Computed values

lithium tellurite [#9], +1% biaxial strain in the (100) plane
functional: PBE
CBM effective mass: 0.89 mₑ

ordered In0.75Ga0.25Se0.75S0.25 [#156], -3% biaxial strain in the (0001) plane
functional: PBE+D3(BJ)
relative change in the (0001) interplanar spacing: 1.768 %

4H-silicon
functional: GFN1-xTB (tight binding)
volume per atom: 22.0 Å3/atom
lab value: Si (Fd-3m): volume 20.02 Å³/atom (300 K, diffraction)

wurtzite InP [P63mc]
functional: PBE
a-axis length: 4.207 angstrom
c-axis length: 6.902 angstrom
density ρ: 4.577 g/cm³
average nearest-neighbour interatomic distance: 2.578 angstrom
lab value: InP (F-43m): density 4.81 g/cm³; InP (P63mc): a = 4.142, c = 6.801 Å (nanostructure, X-ray diffraction)

Ni4B3 [C2/c]
functional: PBEsol
density ρ: 7.663 g/cm³
average nearest-neighbour interatomic distance: 1.969 angstrom
a-axis length: 6.317 angstrom
b lattice parameter: 4.828 angstrom
c-axis length: 7.764 angstrom
lattice parameter β (conventional cell): 102.0 degrees
lab value: density 7.43 g/cm³ (monoclinic, theoretical density from lattice), a = 6.428, b = 4.88, c = 7.819 Å (crystal structure refinement, on the paper's own axes)

ordered W0.5Mo0.5S0.5Se1.5 [#8], +3.6% shear strain between [010] and [100]
functional: PBE+D3(BJ)
average nearest-neighbour interatomic distance: 2.465 angstrom
shortest Se–X distance (X in the first shell): 2.522 angstrom
longest Se–neighbour distance in the first coordination sphere: 2.538 angstrom

B1 indium nitride
functional: LDA
remark: doubtful: it includes the strain energy of another functional's geometry
energy difference ΔE with respect to the wurtzite phase: 160.6 meV per atom

CaH12O6Br2 [P321], +0.5% uniaxial strain along [0001]
functional: PBEsol
volume per atom: 10.4 Å3/atom
lab value: unstrained CaH12O6Br2 (P321): volume 11.04 Å³/atom (diffraction)

BaI3Rb [#62]
functional: PBE
CBM effective mass: 0.31 mₑ

BePPr3Se4 [#215], at 3 GPa
functional: PBEsol
calculated E_gap: 0.00 eV

LaPd5 [#191]
functional: SevenNet-l3i5 (machine-learned potential)
ΔHf: -0.57 eV per atom

YTaO4 [P-4m2]
functional: PBEsol
harmonic mean of the directional hole effective masses: 1.340 mₑ

Co11Ta5 [#99]
functional: EAM (force field)
remark: without LO-TO splitting
highest Γ-point phonon frequency: 280 cm⁻¹

BN2Sc [#156]
functional: PBEsol
harmonic mean of the directional hole effective masses: 1.088 mₑ

silver aluminate [#194]
functional: PBE
density ρ: 6.065 g/cm³
average nearest-neighbour interatomic distance: 1.989 angstrom
a-axis length: 2.920 angstrom
c-axis length: 12.37 angstrom
mean bond length between the Ag site and its 2 nearest neighbours: 2.132 angstrom
lab value: a = 2.896, c = 12.219 Å (structure determination)

Ti2HgC2 [P4mm], +1.5% uniaxial strain along [110], other dimensions held
functional: LDA
DOS within ~0.2 eV of EF: 0.313 states/eV per atom